First-principles data

## ScCo₂ (space group Fd3̄m)
DFT-PBE results
remark: doubtful
volume: 13.6 Å³ per atom
measured: volume = 13.63 Å³/atom (diffraction)